Computed values

[r²SCAN] N5TaY2Zn2 (Cm): volume = 13.4 Å³ per atom
[r²SCAN] YIr2O6 (P-31m): volume = 12.5 Å³ per atom
[r²SCAN+rVV10] O4Se2TeZn3 (P1): volume = 17.1 Å³ per atom
[r²SCAN+U] O16Ti3V10 (R-3m): volume = 10.8 Å³ per atom
[r²SCAN] Br3Cl3Cs2NiTl (I4/mmm): volume = 31.5 Å³ per atom
[r²SCAN] AgZn5C3 (P3): volume = 13.4 Å³ per atom
[r²SCAN] Mo2N3W (Cm): volume = 10.8 Å³ per atom
[r²SCAN] H2V (I4/mmm): volume = 6.6 Å³ per atom [experiment: H2V (Fm-3m): volume = 6.49 Å³/atom (diffraction)]